rev-vdW-DF2 predicts that silver copper bromide (AgCuBr4) in C2/c has a volume of 25.6 Å³/atom.

DFT-r2SCAN gives radium molybdenum oxide (Ra3MoO6) in R-3 a volume of 18.0 Å³/atom.

DFT-r2SCAN predicts that sodium yttrium sulfide (NaYS4) in P4/nbm has a volume of 20.8 Å³/atom.

DFT-r2SCAN gives titanium niobium molybdenum antimonide (Ti2NbMo2Sb4) in C2/m a volume of 20.5 Å³/atom.

DFT-PBE predicts that KTl2MoF6 in Fm-3m has a volume of 19.5 Å³/atom. Experiment gives KTl2MoF6 (Fm-3m) a volume of 18.09 Å³/atom (diffraction).

DFT-PBE predicts that the Ta-Re-Ni compound Ta2ReNi2 in I4/mmm has a volume of 14.5 Å³/atom.

r²SCAN+D4 gives PtC2O2I2 in Cmce a volume of 27.8 Å³/atom.

DFT-r2SCAN gives V2H (divanadium hydride) in P4_2/nmc a volume of 9.7 Å³/atom.

DFT-r2SCAN predicts that barium copper arsenide (BaCu2As2) in I4/mmm has a volume of 20.8 Å³/atom.

r²SCAN+rVV10 predicts that lanthanum bismuth telluride (LaBiTe3) in C2/m has a volume of 35.0 Å³/atom.

DFT-PBE predicts that Be2(BO3)F in R32 has a volume of 10.4 Å³/atom. In the lab, Be2(BO3)F (C2/c) shows a volume of 10.13 Å³/atom (diffraction).

DFT-r2SCAN gives NaSr4N2I3 in P-6m2 a volume of 28.1 Å³/atom.

DFT-r2SCAN predicts that Sr2SbTe in C2/m has a volume of 36.5 Å³/atom.

r²SCAN+D4 gives PH2Cl in P212121 a volume of 17.0 Å³/atom.

DFT-PBE predicts that the Zr-V-W compound Zr2VW3 in R-3m has a volume of 18.1 Å³/atom.

DFT-r2SCAN gives calcium copper magnesium oxide (CaCu4MgO8) in I-4 a volume of 10.2 Å³/atom.

r²SCAN+U predicts that manganese iron fluoride (Mn2Fe3F15) in C2 has a volume of 12.7 Å³/atom.

DFT-r2SCAN gives NaMnF3 (sodium manganese trifluoride) in P1 a volume of 13.1 Å³/atom. Experiment gives NaMnF3 (Pnma) a volume of 12.76 Å³/atom (diffraction).

DFT-r2SCAN gives ZrOSe in P2_13 a volume of 16.6 Å³/atom.

DFT-r2SCAN gives Zr2Ir3Si in R-3m a volume of 16.2 Å³/atom.

r²SCAN+rVV10 predicts that strontium zinc tin nitride (Sr2Zn2SnN4) in R-3m has a volume of 13.7 Å³/atom.

optB86b-vdW gives ordered TaTe0.5Se1.5 in P6_3mc a volume of 22.9 Å³/atom.

r²SCAN+D3 predicts that yttrium aluminum carbide (Y2Al2C3) in R-3m has a volume of 13.8 Å³/atom.

r²SCAN+rVV10 predicts that ordered In0.2Al0.8As in C2 has a volume of 23.7 Å³/atom.

r²SCAN+U+rVV10 predicts that Cs2TiVCl6 in P-3m1 has a volume of 27.6 Å³/atom.

DFT-r2SCAN predicts that BaTh2SeS4 in I4/mcm has a volume of 26.7 Å³/atom.

optB86b-vdW gives (SeOCl2)(BrCl)2 in P1 a volume of 29.1 Å³/atom.

DFT-r2SCAN gives strontium scandium osmium oxide (Sr2ScOsO6) in I4/m a volume of 12.8 Å³/atom.

DFT-PBE gives SrNb2O4 in Pmc21 a volume of 13.7 Å³/atom.

r²SCAN+rVV10 gives silver lutetium bismuth sulfide (Ag2LuBiS4) in R-3m a volume of 21.1 Å³/atom.

DFT-r2SCAN gives lanthanum zinc bismuth antimonide (LaZnBiSb) in P4/nmm a volume of 27.5 Å³/atom.

DFT-r2SCAN predicts that the Pd-Au-Bi compound PdAu2Bi3 in R3m has a volume of 24.6 Å³/atom.